PBE0@PBE gives orthorhombic Cd₂MgZnS₂Se₂ [#42] a calculated direct gap Eg,dir of 2.829 eV.
HSE06@PBE gives trigonal Ga₂AlP₂As [#156] (under uniaxial strain of +2% in the [11̄00] direction, other dimensions fixed) a calculated direct gap Eg,dir of 2.101 eV.
HSE06@PBE gives Si3N4 [Fd-3m] (on the lattice of Ge3N4) a calculated direct gap Eg,dir of 4.016 eV. In experiments on unstrained Si3N4 (γ, spinel, Fd-3m), the band gap is 5.05 eV.
DFT-PBE gives beta-quartz silica (biaxially strained by +4.5% in the (0001) plane) a calculated direct gap Eg,dir of 5.608 eV. Measurements on unstrained SiO2 (P42/mnm) find an optical gap of 8.75 eV (single crystal, 290 K, optical absorption threshold).
B3LYP predicts that LaH3O3 [P63] (on the lattice of YH3O3) has a calculated direct gap Eg,dir of 7.093 eV.
HSE06@PBE gives trigonal BeZnSe₂ [#156] (strained +1.5% in shear between [11̄00] and [0001]) a calculated direct gap Eg,dir of 3.342 eV.
DFT-PBE predicts that monoclinic SnSiGe₂O₈ [#10] (strained +2.25% in shear between [001] and [010]) has a calculated direct gap Eg,dir of 1.438 eV.
PBE0@PBE gives LaYO3 [P-3m1] (+3% biaxial strain in the (0001) plane, other dimensions held) a calculated direct gap Eg,dir of 6.441 eV.
DFT-PBEsol predicts that monoclinic YGa₂AlN₄ [#6] (biaxially strained by +1.6% in the (001) plane) has a calculated direct gap Eg,dir of 1.813 eV.
DFT-PBE predicts that trigonal Ga₃PAs₂ [#156] (biaxially strained by +0.5% in the (0001) plane) has a calculated direct gap Eg,dir of 0.484 eV.
HSE03 predicts that calcite-type sodium nitrate (biaxially strained by -1% in the (0001) plane) has a calculated direct gap Eg,dir of 4.988 eV.
r2SCAN+rVV10 predicts that WMoSe4 [P-6m2] (+4.5% biaxial strain in the (0001) plane) has a calculated direct gap Eg,dir of 0.988 eV. In experiments on unstrained WMoSe4 (alloy, P63/mmc), the smallest direct gap is 1.6 eV (80 K, reflectance).
DFT (r2SCAN) gives AlN (aluminum nitride) (biaxially strained by -0.75% in the (0001) plane) a calculated direct gap Eg,dir of 5.041 eV. Measurements on unstrained AlN (hexagonal, P63mc) find a band gap of 6.3 eV.
HSE06@PBE predicts that trigonal ordered Zn₀.₈₇₅Hg₀.₁₂₅S [#156] has a calculated direct gap Eg,dir of 2.627 eV.
HSE06@PBE gives monoclinic CdZnGa₄O₈ [#12] (+1% biaxial strain in (001), no Poisson relaxation) a calculated direct gap Eg,dir of 2.219 eV.
HSE06@PBE gives GaAlAsSb [Pmm2] (-1% biaxial strain in the (001) plane) a calculated direct gap Eg,dir of 0.825 eV.
PBE0 gives cubic MgZnSc₄O₈ [#216] (+1.2% uniaxial strain parallel to [001]) a calculated direct gap Eg,dir of 6.087 eV.
hybrid DFT (HSE06) predicts that monoclinic ordered Sc₀.₅In₀.₅N [#12] (biaxially strained by +1% in the (001) plane) has a calculated direct gap Eg,dir of 2.522 eV.
PBE+U predicts that monoclinic InCu₇O₄ [#10] (biaxially strained by +3% in the (100) plane) has a calculated direct gap Eg,dir of 0.908 eV.
DFT (LDA) predicts that half-Heusler TaFeSb (under uniaxial strain of +3% in the [110] direction, other dimensions fixed) has a calculated direct gap Eg,dir of 1.354 eV.
PBE+D3(BJ) gives hexagonal mercury(II) oxide (under uniaxial strain of +1.5% in the [11̄00] direction, other dimensions fixed) (remark: doubtful) a calculated direct gap Eg,dir of 1.333 eV.
GW (G0W0 from PBE) gives orthorhombic ordered Ge₀.₅Sn₀.₅O₂ [#31] a calculated direct gap Eg,dir of 2.625 eV.
vdW-DF-C09 gives orthorhombic La₂AuCuSe₄ [#28] a calculated direct gap Eg,dir of 0.993 eV.
GW (G0W0 from PBE) predicts that 4H-SiC [P63mc] (-1% uniaxial strain along [0001]) has a calculated direct gap Eg,dir of 4.379 eV. As measured, unstrained SiC (3C, F-43m) has a smallest direct gap of 6.0 eV (298 K).
hybrid DFT (HSE06) predicts that GaAl2BN4 [Pm] has a calculated direct gap Eg,dir of 4.877 eV.
hybrid DFT (HSE06) gives CuSbBr4 [P2/m] a calculated direct gap Eg,dir of 1.351 eV.
hybrid DFT (HSE06) predicts that tetragonal Sc₂InAlN₄ [#123] has a calculated direct gap Eg,dir of 1.986 eV.
DFT-PBE gives monoclinic ordered Na₀.₂₅Li₁.₇₅O [#8] (biaxially strained by +1% in the (010) plane) a calculated direct gap Eg,dir of 4.253 eV.
HSE06@PBE predicts that Zn4S3Te [P3m1] has a calculated direct gap Eg,dir of 1.107 eV.
GW (G0W0 from PBE) predicts that wurtzite lithium fluoride [#186] (biaxially strained by +2% in the (0001) plane) has a calculated direct gap Eg,dir of 11.81 eV. Experimentally, unstrained LiF (Fm-3m) has a band gap of 13.7 eV (single crystal, optical absorption).
HSE06@PBE gives a sheet of YOCl (on the lattice of BiOCl) a calculated direct gap Eg,dir of 6.677 eV.
GW (G0W0 from PBE) predicts that NaCl-type rubidium bromide (under 2 GPa pressure) has a calculated direct gap Eg,dir of 6.906 eV. When RbBr (NaCl structure, Fm-3m) at ambient pressure is measured, the band gap is 7.2 eV.